{"formula": "Sr2Au4InSn3", "sg": "C222", "case": "Ga substituting for Au (site 2 of 3), 1 in 12", "xc": "r2SCAN meta-GGA", "unit cell dimension a [Å]": 6.562, "lattice parameter b [Å]": 6.572, "c-axis lattice parameter [Å]": 11.55, "average distance from the impurity site to the 4 nearest atoms [Å]": 2.782, "change in cell volume per atom [%]": -0.090}
{"formula": "Al₂In₄NP₅", "sg": "Pm, No. 6", "xc": "r2SCAN meta-GGA", "unit cell dimension a [Å]": 6.863, "lattice parameter b [Å]": 3.966, "c-axis lattice parameter [Å]": 9.721}
{"formula": "IrCaB", "sg": "C2/m, No. 12", "case": "Ta substituting for Ca, site fraction 1/12", "xc": "r2SCAN meta-GGA", "unit cell dimension a [Å]": 6.581, "lattice parameter b [Å]": 8.824, "c-axis lattice parameter [Å]": 7.177, "change in cell volume per atom [%]": -3.573}
{"formula": "TaLaN₂O", "sg": "Pbcm, No. 57", "xc": "HSE06 hybrid DFT", "unit cell dimension a [Å]": 5.677, "lattice parameter b [Å]": 5.649, "c-axis lattice parameter [Å]": 8.157, "ρ [g cm⁻³]": 9.239, "average distance from each atom to its closest neighbor [Å]": 2.112, "minimum distance between any two atoms [Å]": 1.960}
{"formula": "Ag₃PSe₄", "sg": "Pmn2₁, No. 31", "case": "Si substituting for Se (site 1 of 3), 6.25% Si substitution", "xc": "r2SCAN meta-GGA", "unit cell dimension a [Å]": 7.817, "lattice parameter b [Å]": 7.365, "c-axis lattice parameter [Å]": 6.735, "average distance from the dopant site to its nearest neighbor [Å]": 2.320, "change in cell volume per atom [%]": -0.607}
{"formula": "Rh7Ni2", "sg": "P-31m", "xc": "r2SCAN meta-GGA", "unit cell dimension a [Å]": 4.601, "c-axis lattice parameter [Å]": 6.486, "ρ [g cm⁻³]": 11.70, "average distance from each atom to its closest neighbor [Å]": 2.622, "minimum distance between any two atoms [Å]": 2.622}
{"formula": "ZrBaSiO₅", "sg": "C2/c, No. 15", "xc": "r2SCAN meta-GGA", "unit cell dimension a [Å]": 7.048, "lattice parameter b [Å]": 9.433, "c-axis lattice parameter [Å]": 7.565}
{"formula": "hexagonal delafossite CuScO₂", "case": "Ta substituting for Sc, site fraction 1/8", "xc": "r2SCAN meta-GGA", "unit cell dimension a [Å]": 3.240, "c-axis lattice parameter [Å]": 11.29, "average distance from the impurity site to the 6 nearest atoms [Å]": 2.100, "change in cell volume per atom [%]": -0.001}
{"formula": "Sn₂Pt₄LaCa", "sg": "P6̄m2, No. 187", "case": "Cd substituting for Sn, site fraction 1/8", "xc": "r2SCAN meta-GGA", "unit cell dimension a [Å]": 4.578, "c-axis lattice parameter [Å]": 9.365, "average distance from the impurity site to the 6 nearest atoms [Å]": 2.789, "change in cell volume per atom [%]": -0.071}
{"formula": "spinel In₂CdO₄", "case": "Mg substituting for In, 25% Mg substitution", "xc": "r2SCAN meta-GGA", "unit cell dimension a [Å]": 9.092, "average distance from the impurity site to the 6 nearest atoms [Å]": 2.120, "change in cell volume per atom [%]": -3.551}
{"formula": "YAP (AlYO₃)", "xc": "HSE06 hybrid DFT", "unit cell dimension a [Å]": 5.328, "lattice parameter b [Å]": 7.360, "c-axis lattice parameter [Å]": 5.166, "experimental value": "a = 5.32 Å (powder XRD, on the paper's own axes)"}
{"formula": "ordered In₀.₁₂₅Ga₀.₈₇₅Se₀.₆₂₅S₀.₃₇₅", "sg": "P1, No. 1", "case": "Br substituting for S (site 3 of 3), site fraction 1/6", "xc": "r²SCAN+D3(BJ)", "unit cell dimension a [Å]": 3.724, "lattice parameter b [Å]": 6.465, "c-axis lattice parameter [Å]": 16.54, "average distance from the impurity site to the 3 nearest atoms [Å]": 2.862, "change in cell volume per atom [%]": 1.030}
{"formula": "ZrS", "sg": "P4/nmm, No. 129", "case": "Cr substituting for Zr, site fraction 1/16", "xc": "r2SCAN meta-GGA", "unit cell dimension a [Å]": 3.602, "c-axis lattice parameter [Å]": 5.536, "average distance from the impurity site to the 6 nearest atoms [Å]": 2.663, "change in cell volume per atom [%]": -0.158}
{"formula": "SrNa₂O₂", "sg": "P3̄m1, No. 164", "xc": "r2SCAN meta-GGA", "unit cell dimension a [Å]": 3.752, "c-axis lattice parameter [Å]": 6.166}
{"formula": "In₄PdLa", "sg": "P2₁/m, No. 11", "case": "Cd substituting for In (6-fold site), site fraction 1/16", "xc": "r2SCAN meta-GGA", "unit cell dimension a [Å]": 4.601, "lattice parameter b [Å]": 7.330, "c-axis lattice parameter [Å]": 8.845, "average distance from the impurity site to the 6 nearest atoms [Å]": 3.122, "change in cell volume per atom [%]": -0.370}
{"formula": "ordered Hf₂.₅Ti₀.₅CN₂", "sg": "C2/m, No. 12", "xc": "r2SCAN meta-GGA", "unit cell dimension a [Å]": 16.52, "lattice parameter b [Å]": 3.189, "c-axis lattice parameter [Å]": 5.547, "conventional unit cell angle β [deg]": 109.2}
{"formula": "Ga₅N₂As₂Sb", "sg": "R3m, No. 160", "xc": "r2SCAN meta-GGA", "unit cell dimension a [Å]": 3.734, "c-axis lattice parameter [Å]": 47.20}
{"formula": "keatite (SiO₂)", "xc": "HSE06 hybrid DFT", "unit cell dimension a [Å]": 7.497, "c-axis lattice parameter [Å]": 9.093, "experimental value": "a = 7.456, c = 8.604 Å (keatite, tetragonal)"}
{"formula": "WCuO₄", "sg": "P2₁/c, No. 14", "case": "Nb substituting for W, site fraction 1/4", "xc": "r2SCAN meta-GGA", "remark": "not the ground state", "unit cell dimension a [Å]": 5.413, "lattice parameter b [Å]": 4.637, "c-axis lattice parameter [Å]": 5.622, "average distance from the impurity site to the 6 nearest atoms [Å]": 1.993, "change in cell volume per atom [%]": -0.569}
{"formula": "ordered Cd₀.₁₂₅Zn₀.₈₇₅Se₀.₁₂₅Te₀.₈₇₅", "sg": "P1, No. 1", "xc": "r2SCAN meta-GGA", "unit cell dimension a [Å]": 4.309, "lattice parameter b [Å]": 8.319, "c-axis lattice parameter [Å]": 13.44}
{"formula": "Al₃RhSc₃Si₂", "sg": "P6̄2m, No. 189", "case": "Cd substituting for Al, site fraction 1/9", "xc": "r2SCAN meta-GGA", "unit cell dimension a [Å]": 6.625, "c-axis lattice parameter [Å]": 4.073, "average distance from the impurity site to the 12 nearest atoms [Å]": 2.915, "change in cell volume per atom [%]": 1.224}
{"formula": "ordered Hf₀.₅Zr₀.₅Cu₃", "sg": "Pmm2, No. 25", "xc": "r2SCAN meta-GGA", "unit cell dimension a [Å]": 4.411, "lattice parameter b [Å]": 5.638, "c-axis lattice parameter [Å]": 4.514}
{"formula": "Zn₂MgS₂Se", "sg": "Imm2, No. 44", "case": "Al substituting for Mg, site fraction 1/9", "xc": "r2SCAN meta-GGA", "unit cell dimension a [Å]": 3.938, "lattice parameter b [Å]": 3.942, "c-axis lattice parameter [Å]": 16.76, "average distance from the impurity site to the 4 nearest atoms [Å]": 2.367, "change in cell volume per atom [%]": 0.271}
{"formula": "Ba2CoWO6", "sg": "Fm-3m", "xc": "r2SCAN meta-GGA", "unit cell dimension a [Å]": 8.089, "experimental value": "a = 8.103 Å (diffraction)"}